Calculated properties

Task: estimate the PBEsol result for Cu (space group Fm-3m).
Answer: cell length a 3.566 Å, density ρ 9.307 g/cm³ and mean distance to the closest neighbouring atom 2.522 Å
When it is measured, a = 3.615 Å (ccp) and the density is 8.93 g/cm³ (fcc).

Q: What does PBE give for titanium nickel silicide (TiNiSi) (space group F-43m) (+1.6% uniaxial strain along [111], other dimensions held) (remark: doubtful)?
A: The ε_s is 29.

Task: estimate the SevenNet-l3i5 (machine-learned potential) result for HfSnGe2O8 (space group I-4) (+1.6% uniaxial strain along [001]).
Answer: elastic strain energy 1.446 meV per atom and σ_uniaxial (tensile > 0) 2.663 GPa

Q: What does LDA give for Li2PdBr4 (space group P4/mmm)?
A: The m_e* is 0.52 m_e.

Q: What does LDA+SOC give for Ba2ISb (space group P4/mmm) (+2.4% biaxial strain in the (001) plane, other dimensions held) (remark: doubtful)?
A: The D(E) averaged from about 0.2 eV below to about 0.2 eV above E_F is 0.164 states/eV per atom.

Task: estimate the r2SCAN result for vanadium titanium oxide (V2Ti2O7) (space group Ima2).
Answer: largest local spin magnetic moment μ_spin 1.870 μ_B

Task: estimate the PET-OMAD-S (machine-learned potential) result for AuBr6Cs2P (space group P4/mmm) (remark: without LO-TO splitting).
Answer: highest optical phonon frequency at Γ 216 cm-1

Q: What does SevenNet-l3i5 (machine-learned potential) give for TiFe (space group Pm-3m)?
A: The atomic volume is 13 A^3/atom.
Measurements on it find a volume of 13.18 Å³/atom (diffraction).

Task: estimate the TPSS result for ordered MnTe0.5Se0.5 (space group P3m1) (spins ferromagnetic).
Answer: net spin moment 2.5 Bohr magnetons per atom

Task: estimate the TASK result for PbHfO2S (space group P4/mmm) (at 2.5 GPa).
Answer: theoretical smallest direct gap 2.440 eV

Q: What does HSE06 give for ordered Ga0.25Al0.75N (space group P-43m) (at 16 GPa)?
A: The theoretical energy gap is 4.7 eV.
Experiment gives Ga0.25Al0.75N (alloy, P63mc) a band gap of 5.2 eV (film, doped, 295 K, photoluminescence).

Q: What does HSE06@PBE give for a 2D sheet of ordered SnS1.8Se0.2 (remark: doubtful)?
A: The EA is 5.0 eV.